Simulation summary

* zinc-blende ScN in F-43m: BLYP (remark: without LO-TO splitting) ω<sub>max</sub>(Γ) 471 1/cm; vs experimental value: ScN (Fm-3m): highest zone-centre phonon 340.7 cm⁻¹ (film, spectroscopic ellipsometry)
* α-Sn in Fd-3m: r2SCAN (remark: without LO-TO splitting) ω<sub>max</sub>(Γ) 190 1/cm; vs experimental value: Sn (alpha (diamond cubic), Fd-3m): highest zone-centre phonon 196.7 cm⁻¹ (film, 300 K, Raman mapping)